Simulation summary

1. ZrBaF₆ (#194): GGA-PBE computed electronic band gap 6.85 eV
2. YLu₃TeSe₅ (#8): HSE computed electronic band gap 1.65 eV
3. CuSO₄ (#15): r²SCANh computed electronic band gap 3.39 eV
4. TaPbSrTlO₆ (#146): HSE computed electronic band gap 3.19 eV
5. monoclinic LiBO₂, spin-paired calculation: r²SCAN+rVV10 computed electronic band gap 6.45 eV [measured: LiBO2 (P21/c): optical gap = 7.56 eV (vacuum-UV transmission cutoff)]
6. KTaF6 (Cmme): DD-r²SCANH with spin-orbit coupling computed electronic band gap 11.41 eV
7. Sn₃Zr₅C (#193): r²SCAN computed electronic band gap 0.00 eV
8. Au₃Mn₅Li (#5): r²SCAN computed electronic band gap 0.00 eV